Calculated properties

compound & space group & method & remark & result & experiment \\
\hline
WB$_{4}$ & P6$_{3}$/mmc & SCAN & - & isotropic shear modulus 218 GPa; isotropic Young's modulus 530 GPa; isotropic Poisson's ratio 0.215; elastic constant C11 579 GPa; elastic constant C12 127 GPa; elastic constant C13 109 GPa & - \\
scheelite-type PbWO$_{4}$ & I4$_{1}$/a & RPBE & - & isotropic shear modulus 17.0 GPa; isotropic Young's modulus 46.2 GPa; isotropic Poisson's ratio 0.359; elastic constant C11 81.8 GPa; elastic constant C12 49.2 GPa; elastic constant C13 40.9 GPa & - \\
cubanite (CuFe$_{2}$S$_{3}$) & - & r2SCANh & - & isotropic shear modulus 24.9 GPa; isotropic Young's modulus 66.6 GPa; isotropic Poisson's ratio 0.339; elastic constant C11 107 GPa; elastic constant C12 43.7 GPa; elastic constant C13 48.0 GPa & - \\
chalcopyrite ZnGeP2 & I-42d & r2SCAN+rVV10 & - & isotropic shear modulus 55.4 GPa; isotropic Young's modulus 137 GPa; isotropic Poisson's ratio 0.237; elastic constant C11 138 GPa; elastic constant C12 60.4 GPa; elastic constant C13 62.4 GPa & - \\
chalcopyrite ZnGeAs$_{2}$ & I$\bar{4}$2d & r2SCAN+rVV10 & - & isotropic shear modulus 44.2 GPa; isotropic Young's modulus 110 GPa; isotropic Poisson's ratio 0.247; elastic constant C11 113 GPa; elastic constant C12 52.0 GPa; elastic constant C13 52.9 GPa & - \\
spinel ZnGa2O4 & Fd-3m & r2SCAN+D3 & - & isotropic shear modulus 87.7 GPa; isotropic Young's modulus 230 GPa; isotropic Poisson's ratio 0.310; elastic constant C11 275 GPa; elastic constant C12 165 GPa; elastic constant C13 165 GPa & Young's modulus = 227 GPa (polycrystal) \\
stibnite Sb2S3 & Pnma & optB86b-vdW & - & isotropic shear modulus 17.2 GPa; isotropic Young's modulus 43.6 GPa; isotropic Poisson's ratio 0.265; elastic constant C11 36.3 GPa; elastic constant C12 18.0 GPa; elastic constant C13 15.0 GPa & - \\
bixbyite In2O3 & Ia-3 & vdW-DF2 & - & isotropic shear modulus 53.0 GPa; isotropic Young's modulus 140 GPa; isotropic Poisson's ratio 0.317; elastic constant C11 200 GPa; elastic constant C12 90.1 GPa; elastic constant C13 90.1 GPa & In2O3 (phase not stated): Young's modulus = 160.03 GPa (film, 298 K, crystallised by plasma bombardment at -800 V bias, on glass, 30 nm indentation depth, nanoindentation) \\
Bi$_{2}$MnTe$_{4}$ & R$\bar{3}$m & HSEsol & - & isotropic shear modulus 19.8 GPa; isotropic Young's modulus 49.1 GPa; isotropic Poisson's ratio 0.240; elastic constant C11 74.7 GPa; elastic constant C12 23.6 GPa; elastic constant C13 18.7 GPa & - \\
pyrochlore Yb$_{2}$Ti$_{2}$O$_{7}$ & - & MS2 & - & isotropic shear modulus 107 GPa; isotropic Young's modulus 272 GPa; isotropic Poisson's ratio 0.271; elastic constant C11 355 GPa; elastic constant C12 120 GPa; elastic constant C13 120 GPa & - \\
zinc blende CuBr & - & SCAN & - & isotropic shear modulus 12.3 GPa; isotropic Young's modulus 34.1 GPa; isotropic Poisson's ratio 0.387; elastic constant C11 58.9 GPa; elastic constant C12 45.9 GPa; elastic constant C13 45.9 GPa & C11 = 43.5 GPa, C12 = 34.9 GPa \\
rock salt AgBr & - & AM05 & - & isotropic shear modulus 9.70 GPa; isotropic Young's modulus 27.2 GPa; isotropic Poisson's ratio 0.402; elastic constant C11 66.0 GPa; elastic constant C12 36.6 GPa; elastic constant C13 36.6 GPa & shear modulus = 8.78 GPa (rock salt, single crystal, 300 K, Hill average of measured single-crystal constants, ultrasonic pulse), Young's modulus = 25.3 GPa, Poisson's ratio = 0.398 (rock salt, 298 K, Hill average of single-crystal constants, ultrasonic pulse), C11 = 56 GPa (NaCl structure), C12 = 32.8 GPa (cubic, single crystal, 298 K) \\
elpasolite Cs$_{2}$AgBiBr$_{6}$ & - & HSE06 & - & isotropic shear modulus 7.79 GPa; isotropic Young's modulus 20.8 GPa; isotropic Poisson's ratio 0.336; elastic constant C11 33.5 GPa; elastic constant C12 15.1 GPa; elastic constant C13 15.1 GPa & Young's modulus = 22.6 GPa, C11 = 40.2 GPa (single crystal, 293 K, Brillouin light scattering), C12 = 19.4 GPa (single crystal, 293 K, Brillouin light scattering) \\
trigonal Mg$_{3}$Bi$_{2}$ & - & r2SCAN+D3 & - & isotropic shear modulus 19.3 GPa; isotropic Young's modulus 50.3 GPa; isotropic Poisson's ratio 0.306; elastic constant C11 73.9 GPa; elastic constant C12 36.9 GPa; elastic constant C13 21.3 GPa & shear modulus = 13.4 GPa (resonant ultrasound spectroscopy), Young's modulus = 36 GPa (by resonant ultrasound spectroscopy) \\
smithsonite (ZnCO3) & R-3c & SCAN & - & isotropic shear modulus 59.3 GPa; isotropic Young's modulus 156 GPa; isotropic Poisson's ratio 0.312; elastic constant C11 267 GPa; elastic constant C12 118 GPa; elastic constant C13 85.9 GPa & - \\
Fe$_{2}$TiO$_{4}$ & Imma & PBE+D3 & D3 may have made this false & isotropic shear modulus 41.0 GPa; isotropic Young's modulus 114 GPa; isotropic Poisson's ratio 0.387 & - \\
rutile ZnF$_{2}$ & P4$_{2}$/mnm & r2SCANh & - & isotropic shear modulus 38.7 GPa; isotropic Young's modulus 105 GPa; isotropic Poisson's ratio 0.354; elastic constant C11 136 GPa; elastic constant C12 108 GPa; elastic constant C13 98.7 GPa & shear modulus = 39.4 GPa, Poisson's ratio = 0.334 (rutile, 296 K, Hill average from single-crystal elastic constants, ultrasonic pulse), C11 = 125.5 GPa, C12 = 91.8 GPa, C13 = 83 GPa \\
CsCl-type LaAg & Pm-3m & GGA-PBE & - & isotropic shear modulus 14.2 GPa; isotropic Young's modulus 39.1 GPa; isotropic Poisson's ratio 0.371; elastic constant C11 60.7 GPa; elastic constant C12 45.6 GPa; elastic constant C13 45.6 GPa & C11 = 60.3 GPa (270 K, elastic constant measurement), C12 = 43.2 GPa (270 K, elastic constant measurement) \\
NaCl-type YS & - & r2SCANh & - & isotropic shear modulus 47.0 GPa; isotropic Young's modulus 122 GPa; isotropic Poisson's ratio 0.300; elastic constant C11 244 GPa; elastic constant C12 31.1 GPa; elastic constant C13 31.1 GPa & shear modulus = 48.9 GPa (from the elastic constants, on a single crystal), Young's modulus = 125.5 GPa (single crystal, isotropic average of ultrasonic single-crystal elastic constants), Poisson's ratio = 0.284 (single crystal, isotropic average of ultrasonic single-crystal elastic constants), C11 = 250 GPa, C12 = 20 GPa \\
D03 Fe$_{3}$Ga & Fm$\bar{3}$m & vdW-DF3-opt2 & - & isotropic shear modulus 61.6 GPa; isotropic Young's modulus 167 GPa; isotropic Poisson's ratio 0.353; elastic constant C11 209 GPa; elastic constant C12 179 GPa; elastic constant C13 179 GPa & - \\
B1 RbCl & - & revPBE+D3 & - & isotropic shear modulus 7.29 GPa; isotropic Young's modulus 18.6 GPa; isotropic Poisson's ratio 0.278; elastic constant C11 34.8 GPa; elastic constant C12 3.5 GPa; elastic constant C13 3.5 GPa & shear modulus = 7.4 GPa (polycrystal, 298 K), Young's modulus = 19.73 GPa (NaCl structure, polycrystal, 298 K, Voigt-Reuss-Hill average of single-crystal constants, from single-crystal elastic constants), Poisson's ratio = 0.29 (cubic, 293 K, polycrystalline average calculated from single-crystal elastic data), C11 = 36.45 GPa (rock salt, single crystal), C12 = 6.2 GPa (single crystal, 300 K) \\
α-B$_{6}$O & - & optB86b-vdW & - & isotropic shear modulus 205 GPa; isotropic Young's modulus 473 GPa; isotropic Poisson's ratio 0.154; elastic constant C11 581 GPa; elastic constant C12 124 GPa; elastic constant C13 51.7 GPa & shear modulus = 206 GPa (polycrystal), Young's modulus = 459 GPa (ceramic, 298 K, with <1% B2O3, extrapolated to zero porosity) \\
Ti$_{5}$Si$_{3}$ & P6$_{3}$/mcm & revTPSS & - & isotropic shear modulus 104 GPa; isotropic Young's modulus 253 GPa; isotropic Poisson's ratio 0.221; elastic constant C11 306 GPa; elastic constant C12 119 GPa; elastic constant C13 55.9 GPa & shear modulus = 96 GPa (single crystal, Hill average of elastic constants measured by resonance), Young's modulus = 225 GPa (Mn5Si3 type), Poisson's ratio = 0.22 (hexagonal D88 (Mn5Si3 type), single crystal, derived from measured single-crystal elastic constants), C11 = 285 GPa (hexagonal Ti5Si3, 298 K), C12 = 106 GPa (single crystal, rectangular parallelepiped resonance), C13 = 53.4 GPa (single crystal, rectangular parallelepiped resonance) \\
baryte (BaSO$_{4}$) & - & r2SCAN+rVV10 & - & isotropic shear modulus 22.9 GPa; isotropic Young's modulus 61.4 GPa; isotropic Poisson's ratio 0.338; elastic constant C11 105 GPa; elastic constant C12 58.3 GPa; elastic constant C13 36.1 GPa & shear modulus = 23.2 GPa (barite, single crystal, 298 K, isotropic aggregate value), Young's modulus = 57.8 GPa (barite, polycrystal, natural massive barite), Poisson's ratio = 0.33 (barite, isotropic polycrystal average) \\
eskolaite (Cr$_{2}$O$_{3}$) & - & LAK & - & isotropic shear modulus 125 GPa; isotropic Young's modulus 316 GPa; isotropic Poisson's ratio 0.269; elastic constant C11 378 GPa; elastic constant C12 144 GPa; elastic constant C13 163 GPa & shear modulus = 129 GPa, Young's modulus = 283 GPa (bulk oxide), Poisson's ratio = 0.266 (isotropic average of measured elastic constants), C11 = 374 GPa (single crystal), C12 = 148 GPa (eskolaite, 298 K), C13 = 175 GPa (eskolaite, 298 K) \\
HgIn$_{2}$Te$_{4}$ & I$\bar{4}$2m & MS2 & - & isotropic shear modulus 14.0 GPa; isotropic Young's modulus 35.3 GPa; isotropic Poisson's ratio 0.259; elastic constant C11 36.9 GPa; elastic constant C12 22.2 GPa; elastic constant C13 17.1 GPa & C11 = 43.1 GPa (defect stannite, single crystal, 77 K or room temperature, ultrasonic pulse superposition), C12 = 25.4 GPa (defect stannite, single crystal, 77 K or room temperature, ultrasonic pulse superposition), C13 = 21.8 GPa (defect stannite, single crystal, 77 K, ultrasonic) \\
cubic BaTiO3 & Pm-3m & LDA & - & isotropic shear modulus 125 GPa; isotropic Young's modulus 309 GPa; isotropic Poisson's ratio 0.237; elastic constant C11 349 GPa; elastic constant C12 119 GPa; elastic constant C13 119 GPa & Young's modulus = 120 GPa (cubic, ceramic, above Tc), C11 = 214 GPa (cubic), C12 = 140 GPa (cubic); BaTiO3 (P4mm): shear modulus = 38 GPa (ceramic, 298 K, about 99% dense, ultrasonic), Poisson's ratio = 0.3 (ceramic, approximate value) \\
B1 PbSe & - & GGA-PBE & - & isotropic shear modulus 27.3 GPa; isotropic Young's modulus 68.7 GPa; isotropic Poisson's ratio 0.256; elastic constant C11 116 GPa; elastic constant C12 12.5 GPa; elastic constant C13 12.5 GPa & shear modulus = 25.4 GPa, Young's modulus = 65.2 GPa (rock salt, ultrasonic sound velocity), Poisson's ratio = 0.291 (isotropic average of measured elastic constants), C11 = 123.7 GPa (300 K), C12 = 19.7 GPa (rock salt, 77.4 K) \\
gahnite (ZnAl$_{2}$O$_{4}$) & - & rev-vdW-DF2 & - & isotropic shear modulus 104 GPa; isotropic Young's modulus 264 GPa; isotropic Poisson's ratio 0.276; elastic constant C11 284 GPa; elastic constant C12 152 GPa; elastic constant C13 152 GPa & shear modulus = 95.1 GPa (gahnite, Voigt-Reuss-Hill average, Brillouin scattering), Young's modulus = 282 GPa (polycrystal), C11 = 295 GPa (spinel, single crystal, 298 K, Brillouin scattering), C12 = 163 GPa (spinel, single crystal, 298 K, Brillouin scattering) \\
tetragonal TiBe$_{12}$ & - & vdW-DF-cx & - & isotropic shear modulus 133 GPa; isotropic Young's modulus 292 GPa; isotropic Poisson's ratio 0.101; elastic constant C11 345 GPa; elastic constant C12 -1.9 GPa; elastic constant C13 31.8 GPa & shear modulus = 128 GPa (D2b), Young's modulus = 294.9 GPa (polycrystal, nanoindentation), Poisson's ratio = 0.099 (D2b) \\
β-alumina (NaAl$_{11}$O$_{17}$) & - & AM05 & - & isotropic shear modulus 71.0 GPa; isotropic Young's modulus 185 GPa; isotropic Poisson's ratio 0.302; elastic constant C11 322 GPa; elastic constant C12 127 GPa; elastic constant C13 67.0 GPa & Young's modulus = 210 GPa (β-Al2O3), Poisson's ratio = 0.25 (beta alumina, ceramic, nominal composition), C11 = 338 GPa (beta alumina, single crystal, inelastic neutron scattering), C12 = 143 GPa (beta alumina, single crystal, inelastic neutron scattering) \\
η-TiNi$_{3}$ & - & RPBE & - & isotropic shear modulus 92.8 GPa; isotropic Young's modulus 237 GPa; isotropic Poisson's ratio 0.277; elastic constant C11 312 GPa; elastic constant C12 120 GPa; elastic constant C13 99.1 GPa & - \\